DFT results

According to r²SCAN, tetragonal Ca2LaY (P4mm) has a lattice constant a of 3.830 Å, a lattice constant c of 10.67 Å, a density of 3.268 g/cm³ and a mean distance to the nearest neighbour of 3.687 Å.
At the r²SCAN level, trigonal CsScGeBr6 (P312) shows a lattice constant a of 7.073 Å, a lattice constant c of 8.181 Å, a density of 3.419 g/cm³, a mean distance to the nearest neighbour of 2.784 Å, a shortest distance from Br to its first shell of neighbours of 2.661 Å and a longest distance from Br to its first shell of neighbours of 2.798 Å.
At the r²SCAN level, Fe6Al3VSi2 (Cmmm) (+0.8% uniaxial strain along [001]) shows a lattice constant a of 3.937 Å, a lattice constant b of 11.80 Å, a lattice constant c of 5.683 Å, a density of 6.578 g/cm³, a mean distance to the nearest neighbour of 2.394 Å and a shortest distance from Al to its first shell of neighbours of 2.451 Å.
According to r²SCAN, orthorhombic TiNbRu3Ga (Amm2) has a lattice constant a of 3.117 Å, a lattice constant b of 4.313 Å, a lattice constant c of 12.99 Å, a density of 9.764 g/cm³, a mean distance to the nearest neighbour of 2.636 Å and a shortest distance from Nb to its first shell of neighbours of 2.640 Å.
Measurements on Bi2WO6 (Aea2) find a = 5.461 Å (nanostructure, powder XRD, on the paper's own axes). Measurements on Bi2WO6 (Pca21) find a density of 9.5 g/cm³. At the r²SCAN level, orthorhombic Bi2WO6 (Aea2) shows a lattice constant a of 5.496 Å, a lattice constant b of 16.56 Å, a lattice constant c of 5.518 Å, a density of 9.228 g/cm³, a mean distance to the nearest neighbour of 1.980 Å and a longest distance from W to its first shell of neighbours of 1.869 Å.
At the HSE06 level, monoclinic Cd3In2GaP3Se3 (Cm) (pressure: 3 GPa) shows a lattice constant a of 7.096 Å, a lattice constant b of 12.30 Å, a lattice constant c of 7.268 Å, a density of 5.351 g/cm³, a mean distance to the nearest neighbour of 2.472 Å and a shortest distance from Cd to its first shell of neighbours of 2.502 Å.
According to r²SCAN, orthorhombic Sr2Ni2Si5Ge (Amm2) has a lattice constant a of 5.925 Å, a lattice constant b of 5.934 Å, a lattice constant c of 9.864 Å, a density of 4.843 g/cm³, a mean distance to the nearest neighbour of 2.491 Å and a shortest distance from Si to its first shell of neighbours of 2.313 Å.
Experiment gives unstrained PdCoO2 (delafossite, R-3m) a = 2.83, c = 17.743 Å. At the r²SCAN level, delafossite PdCoO2 (+1.2% isotropic strain within the (0001) plane) shows a lattice constant a of 2.859 Å, a lattice constant c of 17.66 Å, a density of 7.863 g/cm³, a mean distance to the nearest neighbour of 1.926 Å, a shortest distance from O to its first shell of neighbours of 1.902 Å and a longest distance from O to its first shell of neighbours of 1.997 Å.
According to r²SCAN, orthorhombic TiRh2 (Cmmm) has a lattice constant a of 3.843 Å, a lattice constant b of 11.92 Å, a lattice constant c of 3.727 Å, a density of 9.868 g/cm³, a mean distance to the nearest neighbour of 2.639 Å and a shortest distance from Rh to its first shell of neighbours of 2.606 Å.
At the r²SCAN level, rhombohedral Pt6SnPb5 (R32) (-1.5% isotropic strain within the (0001) plane) shows a lattice constant a of 7.319 Å, a lattice constant c of 16.71 Å, a density of 14.95 g/cm³, a mean distance to the nearest neighbour of 2.756 Å, a shortest distance from Pb to its first shell of neighbours of 2.767 Å and a longest distance from Pb to its first shell of neighbours of 2.879 Å.
As measured, K2NaCuF6 (Fm-3m) has a = 8.203 Å (cubic elpasolite). According to r²SCAN, K2NaCuF6 (Fm-3m) has a lattice constant a of 8.187 Å, a density of 3.373 g/cm³ and a mean distance to the nearest neighbour of 2.122 Å.
According to PBEsol, orthorhombic Fe4PtNi (Cmmm) has a lattice constant a of 3.548 Å, a lattice constant b of 11.23 Å, a lattice constant c of 3.573 Å, a density of 11.13 g/cm³ and a mean distance to the nearest neighbour of 2.518 Å.
At the r²SCAN level, trigonal RbLaSnBr6 (P312) shows a lattice constant a of 7.741 Å, a lattice constant c of 7.256 Å, a density of 3.627 g/cm³, a mean distance to the nearest neighbour of 3.015 Å, a shortest distance from Sn to its first shell of neighbours of 2.983 Å and a longest distance from Sn to its first shell of neighbours of 2.983 Å.
According to r²SCAN, InGa3NAs3 (Pm) has a lattice constant a of 5.425 Å, a lattice constant b of 3.861 Å, a lattice constant c of 7.875 Å, a density of 5.665 g/cm³, a mean distance to the nearest neighbour of 2.243 Å and a β of the conventional cell of 90.44 °.
According to HSE06, monoclinic LaHS2 (P21/m) (-1% axial strain in the [100] direction) has a lattice constant a of 5.498 Å, a lattice constant b of 4.516 Å, a lattice constant c of 7.585 Å, a density of 3.795 g/cm³, a mean distance to the nearest neighbour of 2.105 Å and a shortest distance from H to its first shell of neighbours of 1.341 Å.
At the r²SCAN level, orthorhombic MnPt5 (Cmmm) shows a lattice constant a of 3.903 Å, a lattice constant b of 11.85 Å, a lattice constant c of 3.918 Å, a density of 18.89 g/cm³ and a mean distance to the nearest neighbour of 2.740 Å.
According to r²SCAN, hexagonal BaAuSn (P63/mmc) (-0.75% isotropic strain within the (11-20) plane) has a lattice constant a of 4.697 Å, a lattice constant c of 9.926 Å, a density of 7.872 g/cm³, a mean distance to the nearest neighbour of 3.029 Å, a shortest distance from Ba to its first shell of neighbours of 3.654 Å and a longest distance from Ba to its first shell of neighbours of 3.698 Å.
According to r²SCAN, orthorhombic Sr3SSe2 (Immm) has a lattice constant a of 4.378 Å, a lattice constant b of 6.203 Å, a lattice constant c of 13.15 Å, a density of 4.211 g/cm³, a mean distance to the nearest neighbour of 3.074 Å and a mean distance from Sr to its 6 nearest neighbours of 3.099 Å.
At the r²SCAN level, tetragonal CsCl2 (I4/mmm) shows a lattice constant a of 4.775 Å, a lattice constant c of 20.76 Å, a density of 2.860 g/cm³ and a mean distance to the nearest neighbour of 2.792 Å.
In experiments on ZrMo2O8 (Pmn21), a = 5.88, b = 7.316, c = 9.139 Å (295 K, time-of-flight neutron powder diffraction, on the paper's own axes). In experiments on unstrained ZrMo2O8 (monoclinic, C2/c), the density is 4.771 g/cm³ (powder, X-ray density, X-ray diffraction). At the r²SCAN level, orthorhombic ZrMo2O8 (+1.6% isotropic strain within the (001) plane) shows a lattice constant a of 6.003 Å, a lattice constant b of 7.458 Å, a lattice constant c of 9.103 Å, a density of 3.350 g/cm³, a mean distance to the nearest neighbour of 1.783 Å and a shortest distance from O to its first shell of neighbours of 1.689 Å.
As measured, unstrained MgSe (NaCl type, Fm-3m) has a = 5.451 Å. As measured, unstrained MgSe (rock salt, Fm-3m) has a density of 4.21 g/cm³. At the r²SCAN level, NaCl-type MgSe (-0.75% axial strain in the [111] direction) shows a lattice constant a of 5.456 Å, a density of 4.224 g/cm³, a mean distance to the nearest neighbour of 2.728 Å, a shortest distance from Se to its first shell of neighbours of 2.728 Å, a longest distance from Se to its first shell of neighbours of 2.728 Å and a mean transverse strain of 0.159 %.
According to HSE06+D3, trigonal InSiTe3 (P-31m) (-1.6% axial strain in the [1-100] direction) has a lattice constant a of 6.974 Å, a lattice constant c of 7.323 Å, a density of 5.604 g/cm³, a mean distance to the nearest neighbour of 2.554 Å, a shortest distance from In to its first shell of neighbours of 2.975 Å and a longest distance from In to its first shell of neighbours of 3.009 Å.
In experiments on MgLa (Pm-3m), a = 3.973 Å (CsCl type). According to r²SCAN, B2 MgLa has a lattice constant a of 3.976 Å, a density of 4.310 g/cm³ and a mean distance to the nearest neighbour of 3.444 Å.
According to r2SCAN+D3(BJ), Ti2TaS5Se (P3m1) (at 6 GPa) has a lattice constant a of 3.339 Å, a lattice constant c of 16.41 Å, a density of 5.408 g/cm³, a mean distance to the nearest neighbour of 2.418 Å, a shortest distance from Ti to its first shell of neighbours of 2.384 Å and a longest distance from Ti to its first shell of neighbours of 2.395 Å.
Experimentally, unstrained ZnO (zincite, P63mc) has a density of 5.66 g/cm³ (293 K). According to HSE06, hexagonal ZnO (P63mc) (-1% isotropic strain within the (11-20) plane) has a lattice constant a of 3.219 Å, a lattice constant c of 26.08 Å, a density of 5.714 g/cm³, a mean distance to the nearest neighbour of 1.972 Å, a shortest distance from Zn to its first shell of neighbours of 1.969 Å and a longest distance from Zn to its first shell of neighbours of 1.975 Å.
According to r²SCAN, tetragonal ordered Ta2W0.5Mo0.5 (P4/mmm) has a lattice constant a of 3.237 Å, a lattice constant c of 9.840 Å, a density of 16.17 g/cm³ and a mean distance to the nearest neighbour of 2.776 Å.
According to r²SCAN, trigonal Ge2Si (P-3m1) (+1.5% isotropic strain within the (0001) plane) has a lattice constant a of 4.012 Å, a lattice constant c of 9.630 Å, a density of 4.288 g/cm³, a mean distance to the nearest neighbour of 2.422 Å, a shortest distance from Ge to its first shell of neighbours of 2.407 Å and a longest distance from Ge to its first shell of neighbours of 2.458 Å.
At the r2SCAN+rVV10 level, monoclinic SnSeS4 (P2/m) (pressure: 8 GPa) shows a lattice constant a of 5.341 Å, a lattice constant b of 3.546 Å, a lattice constant c of 6.038 Å, a density of 4.733 g/cm³, a mean distance to the nearest neighbour of 2.493 Å and a shortest distance from Sn to its first shell of neighbours of 2.522 Å.
At the PBEsol level, SrZnF5 (C2/c) shows a lattice constant a of 9.288 Å, a lattice constant b of 6.557 Å, a lattice constant c of 8.013 Å, a density of 3.738 g/cm³, a mean distance to the nearest neighbour of 1.977 Å and a β of the conventional cell of 115.5 °.
According to r²SCAN, tetragonal NaLiCuPS4 (I-4) (-1.6% isotropic strain within the (001) plane) has a lattice constant a of 5.905 Å, a lattice constant c of 8.958 Å, a density of 2.687 g/cm³, a mean distance to the nearest neighbour of 2.225 Å, a shortest distance from Li to its first shell of neighbours of 2.451 Å and a longest distance from Li to its first shell of neighbours of 2.451 Å.
At the r²SCAN level, orthorhombic Ti5Sn (Cmmm) shows a lattice constant a of 4.056 Å, a lattice constant b of 13.17 Å, a lattice constant c of 3.997 Å, a density of 5.569 g/cm³ and a mean distance to the nearest neighbour of 2.848 Å.
At the r²SCAN level, trigonal PbSn2SSe2 (P-3m1) shows a lattice constant a of 4.244 Å, a lattice constant c of 10.39 Å, a density of 6.499 g/cm³ and a mean distance to the nearest neighbour of 2.978 Å.